{"formula": "YPd₂Zn₂", "sg": "P2₁/m, no. 11", "xc": "r2SCAN meta-GGA", "atomic volume [Å³/atom]": 17.7}
{"formula": "Mg₁₄CoAlO₁₆", "sg": "Pmmm, no. 47", "xc": "r²SCAN+U", "atomic volume [Å³/atom]": 9.3}
{"formula": "LaRhPdP2", "sg": "P4/nmm", "xc": "r2SCAN meta-GGA", "atomic volume [Å³/atom]": 17.5}
{"formula": "RuZn₂", "sg": "I4₁/amd, no. 141", "xc": "r2SCAN meta-GGA", "atomic volume [Å³/atom]": 13.7}
{"formula": "Ti₂NiPtCu₂Al₂", "sg": "P4̄m2, no. 115", "xc": "r2SCAN meta-GGA", "atomic volume [Å³/atom]": 13.6}
{"formula": "CaMn₄Se₈", "sg": "R3̄m, no. 166", "xc": "r2SCAN meta-GGA", "atomic volume [Å³/atom]": 24.9}
{"formula": "Mg₈RuAu₂", "sg": "Immm, no. 71", "xc": "r2SCAN meta-GGA", "atomic volume [Å³/atom]": 18.7}
{"formula": "Sr2MgAg3Sb4", "sg": "P-4m2", "xc": "r²SCAN+rVV10", "atomic volume [Å³/atom]": 26.4}
{"formula": "Sc4CoNi2Pt", "sg": "R-3m", "xc": "r2SCAN meta-GGA", "atomic volume [Å³/atom]": 16.2}
{"formula": "ordered Sr₀.₅Ca₀.₅Se", "sg": "R3̄m, no. 166", "xc": "r²SCAN+rVV10", "atomic volume [Å³/atom]": 28.0}
{"formula": "SmGdO₂Se", "sg": "P3m1, no. 156", "xc": "r2SCAN meta-GGA", "atomic volume [Å³/atom]": 18.3}
{"formula": "Cs2SiO2(OH)2", "sg": "P-1", "xc": "r2SCAN meta-GGA", "atomic volume [Å³/atom]": 17.0}
{"formula": "LaCo₃Ga₂", "sg": "P6/mmm, no. 191", "xc": "r2SCAN meta-GGA", "atomic volume [Å³/atom]": 15.8}
{"formula": "KYP2S7", "sg": "P21/c", "xc": "r2SCAN meta-GGA", "atomic volume [Å³/atom]": 24.4}
{"formula": "Mg₃Pd₂As₂", "sg": "Pbcm, no. 57", "xc": "r2SCAN meta-GGA", "atomic volume [Å³/atom]": 17.6}
{"formula": "La₅In₃Br", "sg": "P6₃/mcm, no. 193", "xc": "r2SCAN meta-GGA", "atomic volume [Å³/atom]": 32.4, "observed": "volume = 31.74 Å³/atom (293 K, diffraction)"}
{"formula": "LaNiAl", "sg": "C2/m, no. 12", "xc": "r2SCAN meta-GGA", "atomic volume [Å³/atom]": 20.9}
{"formula": "LuInF₆", "sg": "Fm3̄m, no. 225", "xc": "r2SCAN meta-GGA", "atomic volume [Å³/atom]": 18.5}
{"formula": "TcI₃Cl", "sg": "C2/m, no. 12", "xc": "r²SCAN+rVV10", "atomic volume [Å³/atom]": 32.4}
{"formula": "CoInAl₄", "sg": "Pmma, no. 51", "xc": "r2SCAN meta-GGA", "atomic volume [Å³/atom]": 16.4}
{"formula": "BaCuGa₃", "sg": "Cmcm, no. 63", "xc": "r2SCAN meta-GGA", "atomic volume [Å³/atom]": 21.2}
{"formula": "Bi2CuSbSe5", "sg": "Cmc21", "xc": "r²SCAN+rVV10", "atomic volume [Å³/atom]": 25.9}
{"formula": "Pr₅B₂C₅", "sg": "P4/ncc, no. 130", "xc": "r2SCAN meta-GGA", "atomic volume [Å³/atom]": 17.4, "observed": "volume = 16.31 Å³/atom (293 K, diffraction)"}
{"formula": "Tl₂AmP₂S₇", "sg": "C2/m, no. 12", "xc": "r²SCAN+rVV10", "atomic volume [Å³/atom]": 24.7}
{"formula": "AcOsSiH", "sg": "P4/nmm, no. 129", "xc": "r2SCAN meta-GGA", "atomic volume [Å³/atom]": 18.5}
{"formula": "Ag₂MnGaSe₄", "sg": "I4̄, no. 82", "xc": "r²SCAN+rVV10", "atomic volume [Å³/atom]": 24.6}
{"formula": "Y₂Fe₂Co₁₅", "sg": "R3̄m, no. 166", "xc": "r2SCAN meta-GGA", "atomic volume [Å³/atom]": 12.7}
{"formula": "La₃IrSb", "sg": "Pnma, no. 62", "xc": "r²SCAN+rVV10", "atomic volume [Å³/atom]": 31.0}
{"formula": "K₂HfI₂Br₄", "sg": "I4/mmm, no. 139", "xc": "r²SCAN+rVV10", "atomic volume [Å³/atom]": 35.1}
{"formula": "Nb₅Mn₃", "sg": "P4/mmm, no. 123", "xc": "r2SCAN meta-GGA", "atomic volume [Å³/atom]": 15.2}
{"formula": "Sr₂PbUS₆", "sg": "R3, no. 146", "xc": "r²SCAN+rVV10", "atomic volume [Å³/atom]": 27.7}
{"formula": "TlCuFeF6", "sg": "C2", "xc": "r²SCAN+U", "atomic volume [Å³/atom]": 16.5}